{"formula": "wurtzite MgO", "sg": "P63mc", "xc": "PBEsol", "elastic constant C33 [GPa]": 105.1, "elastic constant C44 [GPa]": 61.64, "Poisson's ratio (Hill average)": 0.339, "longitudinal speed of sound in a polycrystal [km/s]": 7.717, "transverse speed of sound in a polycrystal [km/s]": 3.808, "elastic Debye temperature [K]": 558.5, "expt.": "MgO (Fm-3m): Debye temperature 936 K (298 K, from elastic constants); MgO (periclase, Fm-3m): longitudinal speed of sound 9.661 km/s (polycrystal, 298 K, ultrasonic interferometry); MgO (rock salt, Fm-3m): Poisson's ratio 0.182 (298 K, Hill average of single-crystal elastic constants, ultrasonic pulse), transverse speed of sound 6.049 km/s (300 K, Hill average of single-crystal elastic constants, ultrasonic pulse)"}
{"formula": "β-silicon nitride", "case": "biaxial ε∥ = +1.2%, (0001) plane", "xc": "PBEsol", "lowest optical phonon at the zone centre (negative if imaginary) [cm⁻¹]": 181.4, "mean electronic relative permittivity": 4.347, "expt.": "unstrained Si3N4 (P63/m): electronic permittivity 4"}
{"formula": "hexagonal lanthanum oxide", "sg": "P-3m1", "case": "external pressure of 9 GPa", "xc": "PBEsol", "remark": "without LO-TO splitting", "highest zone-center phonon [cm⁻¹]": 463, "expt.": "La2O3 (P-3m1) at ambient pressure: highest zone-centre phonon 408 cm⁻¹ (single crystal, Raman spectroscopy)"}
{"formula": "ordered Sn₀.₅Si₀.₅O₂", "sg": "C2/m", "case": "biaxial ε∥ = -2%, (100) plane", "xc": "PBEsol", "energy relative to the unstrained cell [meV/atom]": 2.984, "mean in-plane stress, positive in tension [GPa]": -1.274}
{"formula": "L10 NiCu", "sg": "P4/mmm", "case": "-1% uniaxial strain along [110]", "xc": "optB88-vdW", "volume [Å³ per atom]": 11.2}
{"formula": "W₃GeSi₅", "sg": "Fmm2", "case": "external pressure of 8 GPa", "xc": "PET-MAD-S 1.6 (machine-learned potential)", "volume [Å³ per atom]": 13.1}
{"formula": "FeAl₂F₉ (iron aluminum fluoride)", "sg": "P-3m1", "case": "biaxial ε∥ = -2%, (0001) plane", "xc": "PBE", "magnetic moment [μB per atom]": 0.42}
{"formula": "intermetallic LiYCu₄", "sg": "F-43m", "xc": "PBEsol", "volume [Å³ per atom]": 14.7}
{"formula": "intermetallic MnCoFe₆", "sg": "Pmm2", "xc": "PBEsol", "density of states within about 0.2 eV of the Fermi level [states/eV per atom]": 1.194}
{"formula": "MoSSe", "sg": "P-6m2", "case": "biaxial ε∥ = +2%, (0001) plane", "xc": "GFN1-xTB (tight binding)", "remark": "doubtful: it relaxed to a cell whose proportions differ from the given one's by over 8%", "volume [Å³ per atom]": 19.6}
{"formula": "Y₃Sc₄AlN₈ (yttrium scandium aluminum nitride)", "sg": "Pmmm", "xc": "r²SCAN+D3(BJ)", "remark": "without LO-TO splitting", "highest zone-center phonon [cm⁻¹]": 705}
{"formula": "SnTiS₂Se₂", "sg": "P3m1", "case": "biaxial ε∥ = +1%, (0001) plane", "xc": "rVV10", "lattice constant a [Å]": 3.724, "lattice constant c [Å]": 11.81, "density [g/cm³]": 4.551, "mean distance to the nearest neighbour [Å]": 2.597, "shortest distance from Ti to its first shell of neighbours [Å]": 2.480, "longest distance from Ti to its first shell of neighbours [Å]": 2.651}